Within rev-vdW-DF2, AgAuO2 (P21/m) (2 + 2 superlattice) is found to have an atomic volume of 15 Å³ per atom.

Sr2Ag2Bi2Se3S3 (Pm) (1 + 1 superlattice) was studied in SevenNet-0+D3(BJ) (machine-learned potential), where its atomic volume equals 25 Å³ per atom.

Within EAM (force field), Co3Cu (Imm2) is found to have an atomic volume of 11 Å³ per atom.

NbMoRu2Co2 (P-6m2) (1 + 1 superlattice) was studied in MACE-MPA-0 (machine-learned potential), where its atomic volume equals 14 Å³ per atom.

Within PBEsol, Ba2SrMgSe4 (P2/m) is found to have an atomic volume of 30 Å³ per atom.

LiMgYAg (F-43m) (1 + 1 superlattice) was studied in HSE06, where its atomic volume equals 22 Å³ per atom.

La2AgAuO4 (P2) (2 + 2 superlattice) was studied in HSE06, where its atomic volume equals 18 Å³ per atom.

Within MS-B86bl, HfBi2 (P4/nmm) is found to have an atomic volume of 27 Å³ per atom.

Within PBEsol, Ru2P2SeS (P-1) (4 + 4 superlattice) is found to have an atomic volume of 15 Å³ per atom.

FrCdAs (P-6m2) was studied in PET-MAD-S 1.6 (machine-learned potential), where its atomic volume equals 36 Å³ per atom.

B2 PdCu (Pm-3m) was studied in r²SCAN, where its atomic volume equals 13 Å³ per atom. When it is measured, the volume is 13.34 Å³/atom (diffraction).

Ti3Sn (Pm-3n) was studied in HSE06, where its atomic volume equals 18 Å³ per atom.

Within HSE06, HfMn4Zn (F-43m) (remark: doubtful: a missing or small moment may come from starting with too little spin, or none) is found to have an atomic volume of 13 Å³ per atom.

ZnCdGa2O5 (R3m) (1 + 1 superlattice) was studied in MACE-MPA-0 (machine-learned potential), where its atomic volume equals 12 Å³ per atom.

Within PBEsol, Ba2TaNbO6 (P4/mmm) (1 + 1 superlattice) is found to have an atomic volume of 14 Å³ per atom.

Fe3Co (Pmmn) was studied in MEAM (force field), where its atomic volume equals 12 Å³ per atom.